Simulation summary

zinc tungstate (ZnWO4) in P2/c, No. 13
functional: HSE06+D3
c33: 308 GPa
c44: 72.4 GPa
c66: 29.2 GPa

wolframite-type manganese molybdate
functional: PBE0
atomic volume: 11 Å³ per atom
measured: MnMoO4 (C2/m): volume 14.23 Å³/atom (diffraction)